DFT results

At the PBEsol level, O8Pb2Ti3 (C2/m, monoclinic) shows a lowest optical-branch frequency at the BZ center (negative for an imaginary mode) of 73.03 1/cm.
At the r²SCAN+rVV10 level, a Nb_W center (site 3 of 3) in MoS2Te6W3 (Pmm2, orthorhombic) (substituted fraction x = 1/6) shows a lattice parameter along the a axis of 3.449 angstrom, a b of 14.04 angstrom, a c-axis length of 5.991 angstrom, an average nearest-neighbor distance at the 6-coordinate dopant site of 2.769 angstrom and a volumetric strain based on volume per atom of 1.203 %.
According to PBEsol, CoCu4Al5 (C2/m) has a Θ_D (elastic) of 509.9 K.
In experiments on undoped SeSn (orthorhombic GeS type, Pnma), the band gap is 0.9 eV. According to HSE06, an Al_Sn center in SeSn (I4/m, tetragonal) (substituted fraction x = 1/12) has a calculated widest DOS gap near the Fermi level E_F of 1.330 eV and a calculated energy of the lowest unoccupied state relative to the highest occupied state of 0.000 eV.
At the r2SCAN level, the (110) surface of half-Heusler HfRhAs (F-43m) (6.4 Å film) shows an average nearest-neighbour interatomic distance of 2.550 angstrom, a slab thickness between the outermost nuclei of 4.404 angstrom and a minimum interatomic distance of 2.503 angstrom.
According to r²SCAN+D3(BJ), a Nb_Hf center in Hf3S8Ti (R-3m, rhombohedral) (substituted fraction x = 1/12) has a lattice parameter along the a axis of 7.130 angstrom, a c-axis length of 17.83 angstrom, an average nearest-neighbor distance at the 6-coordinate dopant site of 2.474 angstrom and a volumetric strain based on volume per atom of -1.424 %.
At the HSE06 level, an In_Sc center (6-fold site) in Cl12Sc7 (R-3, rhombohedral) (substituted fraction x = 1/14) shows a substitution energy E_sub of 0.76 eV.
According to PBEsol, Pb5SSe2Te2 (C2/m, monoclinic) (remark: doubtful: it relaxed to a cell whose proportions differ from the given one's by over 8%) has a calculated band gap E_g of 0.34 eV.
According to r2SCAN, a Re_Mo center in MoSiTa (P-62m, hexagonal) (substituted fraction x = 1/9) has a density of states within about 0.4 eV of the Fermi energy of 0.297 states/eV per atom.
At the r²SCAN+D4 level, an Al_Sb (q = 0) center (site 3 of 3) in AlAsGa6Sb6 (Imm2, orthorhombic) (relative to the pure elements, supercell of 28 atoms) (remark: doubtful: it includes the strain energy of another functional's geometry) shows a ΔE_f of 2.08 eV.
According to PBEsol, a Va_Rh (q = 0) center (site 2 of 4) in IrRh9Ti2 (P4/mmm, tetragonal) (relative to the pure elements, supercell of 48 atoms) has a ΔE_f of 2.87 eV.
At the r2SCAN level, a Va_O (q = 0) center (site 1 of 2) in O3ScY (R3, rhombohedral) (relative to the pure elements, supercell of 30 atoms) shows a ΔE_f of 7.01 eV.
According to HSEsol, Ag2GeS3 (010) (Cc, monoclinic) (12.1-Å-thick slab) has a VBM depth below vacuum of 6.47 eV.
At the DD-PBE0 level, GaIn4N6Sc (Cm, monoclinic) shows a calculated widest DOS gap near the Fermi level E_F of 1.557 eV and a calculated energy of the lowest unoccupied state relative to the highest occupied state of 1.557 eV.
At the r2SCAN level, Au2CaIn (10-10) (P6_3/mmc, hexagonal) (4.1-Å-thick slab) shows a density of states within about 0.2 eV of the Fermi energy of 0.356 states/eV per atom.
At the HSE06 level, C5Nb2TaV2 (100) (C2/m, monoclinic) (13.3-Å-thick slab) shows an E_vac − E_F of 4.08 eV.
According to r2SCAN, a Pd_Cu center in CuGeSr (P2_13, cubic) (substituted fraction x = 1/8) has a lattice parameter along the a axis of 6.539 angstrom, an average nearest-neighbor distance at the 3-coordinate dopant site of 2.426 angstrom and a volumetric strain based on volume per atom of 0.660 %.
According to HLE17, Ag3PSe4 (100) (Pmn2_1, orthorhombic) (15.7-Å-thick slab) has a VBM depth below vacuum of 6.73 eV.
According to r2SCAN, NbPTi2 (Cmcm, orthorhombic) has an atomic volume of 15.6 A^3/atom.
At the PET-OMat-S (machine-learned potential) level, CuSbSr (P6_3/mmc, hexagonal) shows an atomic volume of 26.4 A^3/atom.
At the r²SCANh level, F6HgRh (R-3, rhombohedral) (remark: doubtful) shows a calculated widest DOS gap near the Fermi level E_F of 1.447 eV.
According to WC, a Va_Ge (q = 0) center (next to 1 Ni, 3 Pt and 6 Ti) in Ge4NiPt3Ti4 (Amm2, orthorhombic) (24 atoms/cell) has a net magnetic moment of the simulation cell (spin only) of 0.019 μ_B and a maximum atom-resolved spin moment of 0.004 μ_B.
According to r²SCAN+D3(BJ)-ATM, a Va_Ba (q = 0) center in Ba2IrO4 (P4/mmm, tetragonal) (28 atoms/cell) (remark: not the ground state) has a net magnetic moment of the simulation cell (spin only) of 10 μ_B and a maximum atom-resolved spin moment of 1.077 μ_B.
According to rVV10, an O_i (q = 0) center in Nb2PtS8Ti (P3m1, trigonal) (36 atoms/cell) has a density of states within about 0.4 eV of the Fermi energy of 0.391 states/eV per atom.
According to r2SCAN, the (010) surface of Ag4SiSe4 (Cm) (8.8 Å film) has a calculated smallest valence-to-conduction band gap at the same k-point of 0.736 eV.
At the SCAN+rVV10 level, Ge2Se3 (C2/m) shows a density of states within about 0.4 eV of the Fermi energy of 0.435 states/eV per atom.
At the SOGGA level, AlGeTa4 (100) (I422, tetragonal) (12.5-Å-thick slab) shows an E_vac − E_F of 3.85 eV.
According to SG4, Co2Nb2Rh (P4/mbm, tetragonal) has a density of states within about 0.4 eV of the Fermi energy of 0.892 states/eV per atom.
According to HSE06, a Sn_Al center (7-fold site) in Al7Au2Sr3 (C2/m, monoclinic) (substituted fraction x = 1/21) (remark: doubtful: it includes the strain energy of another functional's geometry) has a substitution energy E_sub of -0.14 eV.
At the r2SCAN level, a Ga_Al center in alpha-AgAlO2 (substituted fraction x = 1/7) shows a lattice parameter along the a axis of 2.895 angstrom, a c-axis length of 18.43 angstrom, an average nearest-neighbor distance at the 6-coordinate dopant site of 1.982 angstrom and a volumetric strain based on volume per atom of 1.240 %.
According to vdW-DF-cx, a Ni_Ir center in IrLiO6Sr3 (R-3c, rhombohedral) (substituted fraction x = 1/4) (remark: doubtful: it includes the strain energy of another functional's geometry) has a substitution energy E_sub of 0.47 eV.
According to rev-vdW-DF2, Hf2ZrTiN4 (P3m1) has a density of states within about 0.2 eV of the Fermi energy of 0.288 states/eV per atom.